{"formula": "Co2FeRuS5", "sg": "I-4", "xc": "r2SCAN+rVV10", "magnetization M [μ_B/atom]": 0.08}
{"formula": "NaInS2(100) surface", "sg": "P-4m2", "xc": "r2SCAN meta-GGA", "remark": "may be polar", "surface energy σ [J/m^2]": 0.75}
{"formula": "Sc2Ta2N", "sg": "P4/nmm", "xc": "r2SCAN meta-GGA", "maximum on-site magnetic moment [μB]": 0.64, "abs(P(E_F)) [%]": 1}
{"formula": "CaMgCo2N2", "sg": "P-4m2", "case": "double counting: following, bands: r2scan, kelvin: 600", "xc": "r2SCAN+DMFT at 600 K", "relative DMFT spectral weight of the magnetic ions at the poorer gap edge (taken as 0 for no gap or a gap set by a wide band) [%]": 0.00}
{"formula": "LaNbO3", "sg": "Pnma", "xc": "r2SCAN meta-GGA", "shear modulus G [GPa]": 59, "E-modulus [GPa]": 160}
{"formula": "SrCoO2F", "sg": "Imm2", "xc": "r2SCAN+U", "enthalpy of formation [eV/atom]": -2.52}
{"formula": "Y2Ge", "sg": "Pnnm", "xc": "r2SCAN meta-GGA", "remark": "the magnetic order is undecided", "maximum on-site magnetic moment [μB]": 0.28, "magnetic polarization J [T]": 0.16, "abs(P(E_F)) [%]": 56, "energy change from FM to the most stable non-FM ordering [meV per magnetic atom]": 2}
{"formula": "Mn7Se8", "sg": "C2/m", "xc": "DFT (PBEsol)", "crystal density [g cm⁻³]": 6.38, "E_hull (compound itself excluded from the hull) [meV atom⁻¹]": 38, "N(E_F) [per eV per atom]": 0.43}
{"formula": "Zr2PtSb4", "sg": "P21/m", "xc": "r2SCAN+rVV10", "E_hull (compound itself excluded from the hull) [meV atom⁻¹]": 98, "N(E_F) [per eV per atom]": 0.42}
{"formula": "Sr12Pb4Po3Te13", "sg": "R-3m", "xc": "r2SCAN+rVV10", "enthalpy of formation [eV/atom]": -1.62}
{"formula": "BaYNiO4", "sg": "Pnma", "xc": "HSE06 hybrid DFT", "maximum on-site magnetic moment [μB]": 0.83, "magnetic polarization J [T]": 0.00, "energy change from FM to the most stable non-FM ordering [meV per magnetic atom]": -2}
{"formula": "ScSbSe2", "sg": "Pm", "xc": "r2SCAN+rVV10", "magnetization M [μ_B/atom]": 0.00}
{"formula": "ZnGa(CN2)N", "sg": "P-421m", "xc": "r2SCAN+rVV10", "atomic volume [Å³/atom]": 12.2}
{"formula": "CuAuGeSe3", "sg": "Pca21", "xc": "r2SCAN+rVV10", "atomic volume [Å³/atom]": 23.7}
{"formula": "Fe3Co4Ga", "sg": "Im-3m", "case": "double counting: fixed, bands: pbesol, kelvin: 600", "xc": "PBEsol+DMFT at 600 K with a fixed double counting, paramagnetic", "DMFT-calculated electronic gap of the paramagnet [eV]": 0.0, "largest long-lived local moment along one axis in paramagnetic DMFT [μB]": 2.47, "largest instantaneous local magnetic moment along one axis from DMFT [μB]": 2.71}
{"formula": "Cr3ReO8", "sg": "P-3m1", "xc": "HSE06 hybrid DFT", "remark": "the magnetic order is undecided", "maximum on-site magnetic moment [μB]": 2.31, "magnetic polarization J [T]": 0.00, "energy change from FM to the most stable non-FM ordering [meV per magnetic atom]": -27}
{"formula": "Mg3(BO3)(CO3)(OH)", "sg": "P21", "xc": "HSE06 hybrid DFT", "enthalpy of formation [eV/atom]": -2.29}
{"formula": "MnNbN", "sg": "P4/nmm", "xc": "r2SCAN meta-GGA", "enthalpy of formation [eV/atom]": -0.81}
{"formula": "ZrNiSn half-Heusler", "xc": "r2SCAN meta-GGA", "atomic volume [Å³/atom]": 19.1, "expt.": "volume = 18.91 Å³/atom (diffraction)"}
{"formula": "Th2C2Sb", "sg": "C2/c", "xc": "the RPA on the volume (on r2SCAN's orbitals)", "equilibrium volume V_0 within the random phase approximation (RPA) [Å³/atom]": 21.82}
{"formula": "SrScZrAs3", "sg": "P21/m", "xc": "r2SCAN meta-GGA", "magnetization M [μ_B/atom]": 0.00}
{"formula": "Sc2Ge", "sg": "Pmma", "xc": "r2SCAN meta-GGA", "atomic volume [Å³/atom]": 20.8}
{"formula": "Cs3TlSc2Te6", "sg": "C2/c", "xc": "HSE06 hybrid DFT", "calculated electronic band gap [eV]": 1.77}
{"formula": "CsCr2OsO6", "sg": "Cmcm", "xc": "r2SCAN+U", "remark": "the magnetic order is undecided", "magnetization M [μ_B/atom]": 0.00}